Simulation summary

crystal & symmetry & functional & result & measured \\
\hline
L12 triiron aluminide & - & r²SCAN & atomic volume 12.1 Å^3/atom & - \\
AlRu$_3$Tm$_2$ & P6$_3$/mmc & r²SCAN & density ρ 10.57 g cm⁻³; signed distance to the hull of all other phases (positive above) 2 meV atom⁻¹; electronic DOS g(E$_F$) 0.62 per eV per atom & - \\
PaPS & I4/mmm & r2SCAN+rVV10 & shear modulus μ 69 GPa; Young's modulus 174 GPa & - \\
CrInRb$_4$Cl$_8$ & Cmmm & a learned potential, on a structure that the potential relaxed and DFT didn't & MLIP-relaxed volume (no DFT relaxation) 31.11 Å^3/atom; ΔE$_f$ with both energy and relaxation from an ML potential instead of DFT -1.818 eV/atom; ML-potential decomposition energy (negative if stable, structure relaxed by the potential and not by DFT) 84 meV atom⁻¹ & - \\
sarcopside-type nickel orthophosphate & P2$_1$/c & r2SCAN+U & atomic volume 10.7 Å^3/atom & volume = 10.65 Å³/atom (diffraction) \\
TlB$_3$O$_5$ (thallium triborate) & C2/c & r2SCAN+rVV10 & compression modulus 77 GPa & - \\
TiCu$_4$S$_4$ & I$\bar{4}$2m & HSEsol & atomic volume 17.0 Å^3/atom & - \\
ReMnNdO$_6$ & Pc & r2SCAN+U & ΔH$_f$ -2.42 eV/atom & - \\
rock-salt AgCl & Fm-3m & r2SCAN+rVV10 & density ρ 5.72 g cm⁻³; signed distance to the hull of all other phases (positive above) -49 meV atom⁻¹; E$_{coh}$ 2.91 eV/atom & density = 5.571 g/cm³ (chlorargyrite, rock salt, 299 K, X-ray diffraction), cohesive energy = 533.3 kJ/mol (enthalpy of atomisation at 298.15 K) \\
PbMgC$_2$O$_6$ & R$\bar{3}$ & DD-RSH-CAM with spin-orbit coupling & computed E$_{gap}$ 6.99 eV & - \\
Pt$_3$MnTl$_2$S$_6$ & P$\bar{3}$m1 & r²SCAN & ΔH$_f$ -0.62 eV/atom & - \\
C$_5$H$_{10}$N$_2$S$_2$ & C2/c & r2SCAN+D4 & atomic volume 8.9 Å^3/atom & volume = 9.10 Å³/atom (120 K, diffraction) \\